{"formula": "Ta2W3CN4", "sg": "Amm2, no. 38", "case": "uniaxial [001] strain of +0.5%", "xc": "revPBE", "DOS near EF (about ±0.2 eV) [states/eV per atom]": 0.328}
{"formula": "antimonselite (Sb2Se3)", "xc": "MACE-MPA-0+D3(BJ) (machine-learned potential)", "atomic volume [Å³ per atom]": 27, "lab value": "volume 26.92 Å³/atom (diffraction)"}
{"formula": "ordered Mo0.5W0.5O3", "sg": "P4mm, no. 99", "case": "+0.75% isotropic strain within the (001) plane", "xc": "HSE06@PBE", "theoretical smallest direct gap [eV]": 1.797}
{"formula": "ordered Zr0.2Ti0.8N", "sg": "I4/m, no. 87", "xc": "r2SCAN meta-GGA", "formation enthalpy [eV/atom]": -1.9}
{"formula": "InGaPAs", "sg": "P-4m2", "case": "-0.75% biaxial strain in the (001) plane", "xc": "PET-MAD-S 1.6 (machine-learned potential)", "atomic volume [Å³ per atom]": 24}
{"formula": "cesium magnesium iodide (CsMgI3)", "sg": "P6_3/mmc, no. 194", "xc": "r²SCAN+rVV10", "remark": "doubtful: it includes the strain energy of another functional's geometry", "formation enthalpy [eV/atom]": -1.7}
{"formula": "scandium copper indium oxide (ScCu2InO4)", "sg": "C2/m, no. 12", "case": "-3% isotropic strain within the (001) plane", "xc": "GLLB-SC", "theoretical energy band gap [eV]": 2.8}
{"formula": "L12 Ni3Fe", "sg": "Pm-3m, no. 221", "xc": "WC", "DOS near EF (about ±0.2 eV) [states/eV per atom]": 0.704, "mean magnitude of the group velocity on the Fermi surface [10⁵ m/s]": 3.420, "spin polarisation of the electronic states near the Fermi level [%]": -58.74, "max. atomic spin moment ms [Bohr magnetons]": 2.917, "lab value": "ordered moment 2.97 μB (Cu3Au type (L1_2), for Fe, 298 K, neutron diffraction and magnetization)"}